Simulation summary

When a neutral Se-on-Te antisite (next to 3 Ge) in Sn2Ge3Se2Te3 (space group R3m) (40-atom cell) is calculated with r²SCAN, the mean outward shift of the defect site's first shell of neighbours is -0.106 Å and the largest shift of a host atom is 0.171 Å.
When rhombohedral PtPdNi2 (space group R-3m) is calculated with SevenNet-0 (machine-learned potential), the bulk modulus is 206 GPa.
We ran HISS on the (100) surface of Zn2Ge3O8 (space group C2/m) (4.8 Å film) and found that its electron affinity is 2.37 eV.
We ran HSE06 on rhombohedral Ti2InN (11-20) (space group R3m) (4.6 Å film) (remark: doubtful: it includes the strain energy of another functional's geometry) and found that its surface energy is 1.82 J/m².
We ran r²SCAN on orthorhombic Ag3InSn2 (010) (space group Cmcm) (12.8 Å film) and found that its mean distance to the nearest neighbour is 2.850 Å, its distance between the film's outermost nuclei is 12.39 Å and its shortest distance between two atoms is 2.792 Å.
When tetragonal PdPb2 (space group I4/mcm) is calculated with OFR2, the volume is 23.0 Å³ per atom. Experimentally, PdPb2 (I4/mcm) has a volume of 22.95 Å³/atom (diffraction).
When rhombohedral CoFe (space group R-3m) is calculated with PET-OMat-S (machine-learned potential), the volume is 11.5 Å³ per atom. In experiments on CoFe (Pm-3m), the volume is 11.66 Å³/atom (diffraction).
When monoclinic Ru3Pt4NiAl4 (space group Cm) is calculated with LDA, the density of states within about 0.4 eV of the Fermi level is 0.741 states/eV per atom.
We ran r2SCAN+SOC on the (010) surface of Rb2ZrCl4Br2 (space group C2/m) (14.5 Å film) and found that its surface energy is 0.09 J/m².
When hexagonal Mn5Ir (10-10) (space group P-62m) (15.1 Å film) is calculated with HSE06, the work function is 4.47 eV.
When a neutral zirconium monovacancy (V(Zr)) in monoclinic K2Ag2ZrS4 (space group C2) (36-atom cell, from the pure elements) is calculated with r²SCAN (remark: doubtful: it includes the strain energy of another functional's geometry), the formation energy is 8.48 eV.
We ran PET-OMat-S (machine-learned potential) on tetragonal Y2Ag2Sn (100) (space group P4/mbm) (3.8 Å film) and found that its surface energy is 0.87 J/m².